DFT results

According to DFT-LDA, ScB3N4 [No. 44] (remark: doubtful: it includes the strain energy of another functional's geometry) has an energy of formation of -0.75 eV/atom.

At the GGA-PBEsol level, VZrSe4 [No. 7] (biaxially strained by +1.6% in the (001) plane) shows a density of states within about 0.4 eV of the Fermi level of 0.388 states/eV per atom, a spin polarisation near the Fermi level of 72.71 %, a largest spin moment on one atom of 1.264 μB, an energy relative to the unstrained cell of 3.746 meV/atom and a mean in-plane stress, positive in tension of 1.744 GPa.

According to GGA-PBE, CrW3O12 [No. 148] has an energy of formation of -1.88 eV/atom.

According to GGA-PBE, GaSc3N4 [Pmm2] has a lowest optical phonon at the zone centre (negative if imaginary) of -78.43 cm⁻¹.

According to GGA-PBE, Y2Cr17C3 [R-3m] has a lattice constant a of 8.697 Å and a lattice constant c of 12.62 Å.

At the PET-OMAD-S (machine-learned potential) level, CdRuPBi [R3m] shows a lowest optical phonon at the zone centre (negative if imaginary) of 32.03 cm⁻¹.

According to GGA-PBEsol, CdSnTe2 [No. 166] (fixed SnZnTe2 cell) has a density of states within about 0.2 eV of the Fermi level of 0.298 states/eV per atom and a mean Fermi velocity of 7.755 10⁵ m/s.

According to GGA-PBE, Al10MoW [No. 149] (biaxially strained by +1% in the (0001) plane) has a volume of 15.7 Å³/atom.

According to DFT-LDA, AlInTi4O2 [No. 187] (remark: doubtful: it includes the strain energy of another functional's geometry) has an energy of formation of -1.61 eV/atom.

According to GGA-PBEsol, rock-salt PbSe (biaxially strained by -1% in the (111) plane) has an energy relative to the unstrained cell of 1.339 meV/atom and a mean in-plane stress, positive in tension of -0.745 GPa.

At the GGA-PBEsol level, Ga2PAs [No. 31] (+2.4% strain applied along the [010] axis) shows an energy relative to the unstrained cell of 4.384 meV/atom and a uniaxial stress, positive in tension of 2.805 GPa.

According to GGA-PBEsol, CrF2 [No. 14] (+0.75% strain applied along the [100] axis) has a calculated band gap of 0.76 eV.

At the r²SCAN level, IrPd5GeSi2 [No. 38] (+3% equibiaxial strain in (010), other strain components zero) shows a calculated band gap of 0.00 eV.

According to vdW-DF-cx, AgYLiP2 [No. 47] (-2% strain applied along the [010] axis) has a volume of 17.2 Å³/atom.

According to r2SCAN+D3(BJ)-ATM, AlScN2 [No. 166] has a static permittivity of 29.0.

At the DFT-LDA level, In2PI [P-6m2] shows a calculated smallest direct gap of 0.619 eV.

According to PET-OMAD-S (machine-learned potential), SnTa3S8 [No. 44] (remark: doubtful: it includes the strain energy of another functional's geometry) has an energy of formation of -0.83 eV/atom.

At the vdW-DF-C09 level, Cs2HgSe [Fm-3m] (remark: without LO-TO splitting) shows a top optical phonon of 100 cm-1.

Experimentally, FeCl2 (R-3m) has a volume of 21.91 Å³/atom (diffraction). According to rev-vdW-DF2, FeCl2 [No. 166] has a volume of 20.4 Å³/atom.

At the SevenNet-0 (machine-learned potential) level, NbTiBa2O6 [No. 164] shows a volume of 16.0 Å³/atom.

According to DFT-LDA, NaHSeO4 [No. 14] (+2.4% strain applied along the [001] axis) has a calculated band gap of 3.55 eV.

At the GGA-PBEsol level, In3Ga2P5 [R3m] (-1.5% uniaxial strain along [11-20]) shows a mean transverse strain of 0.385 %.

According to GGA-PBEsol, a sheet of In3GaTe2Se2 (+1% uniaxial strain in its plane, at right angles to a shortest lattice vector) has a calculated band gap of 1.25 eV.

At the EAM (force field) level, W3Re [Pm-3n] (-1.5% biaxial strain in the (001) plane) shows a volume of 15.3 Å³/atom.

According to r²SCAN, Ti2ZrPb3O9 [No. 6] (remark: doubtful: it includes the strain energy of another functional's geometry) has an energy of formation of -2.65 eV/atom.

Experimentally, PtGa2 (Fm-3m) has a volume of 17.21 Å³/atom (diffraction). According to GGA-PBE, fluorite-type PtGa2 [Fm-3m] has a volume of 18.1 Å³/atom.

At the GGA-PBE level, GeSi2 [P-3m1] (remark: without LO-TO splitting) shows a top optical phonon of 480 cm-1.

At the PBE+D3(BJ) level, Sb2S3 [No. 12] (-4.5% strain along the [100] axis, no transverse cell relaxation) shows a mean electron mass of 0.23 m_e.

According to GGA-PBE, Y11Fe4In9 [Cmmm] has a lattice constant a of 14.39 Å, a lattice constant b of 21.55 Å and a lattice constant c of 3.732 Å.

According to GGA-PBEsol, L10 CuAu has a lowest optical phonon at the zone centre (negative if imaginary) of 162.3 cm⁻¹.

According to PET-OMat-S (machine-learned potential), NiCo2Pd [No. 123] has a lowest optical phonon at the zone centre (negative if imaginary) of 118.0 cm⁻¹.

According to GGA-PBE, VNbTa2O10 [No. 38] has a volume of 16.7 Å³/atom.